Simulation summary

Q: What does HSE06@PBE give for ZnSnO₃ (C2/m) (+4.5% strain applied along the [001] axis)?
A: The computed minimum direct energy gap is 2.420 eV.
Experimentally, unstrained ZnSnO3 (R-3) has an optical gap of 3.7 eV (at an unstated temperature, by optical absorption).

Task: estimate the DFT-PBEsol result for ordered Ge₀.₁₂₅Si₀.₈₇₅ (Cm) (P = 0.5 GPa).
Answer: computed minimum direct energy gap 0.813 eV

Task: estimate the GFN1-xTB (tight binding) result for Ge3Si (Pmn21) (-0.75% uniaxial strain along [001]).
Answer: computed minimum direct energy gap 0.215 eV

Q: What does DFT-PBE give for ZrO2 (Pbcn)?
A: The computed minimum direct energy gap is 3.653 eV.
Experiment gives ZrO2 (monoclinic, P21/c) a smallest direct gap of 5.3 eV (electron energy loss spectroscopy).